Computed values

* Tb3Fe5O12 garnet: revPBE+D3 isotropic modulus of rigidity 67.0 GPa, E (polycrystalline average) 175 GPa, Poisson's ratio of a randomly oriented polycrystal 0.306, elastic stiffness constant C11 240 GPa, elastic stiffness constant C12 105 GPa, elastic stiffness constant C13 105 GPa
* HgSb4S8 (space group C2/c): LAK cell volume per atom 28.5 Å3/atom [lab value: volume 24.06 Å³/atom (diffraction)]
* AlV4S8 (space group F-43m): HSE06+D3 total magnetic moment per atom 0.54 μ_B/atom
* LaFe4Sb12 (space group Im-3, No. 204): BEEF-vdW bulk modulus B 78 GPa [lab value: bulk modulus 89 GPa (skutterudite, 298 K, 99% dense)]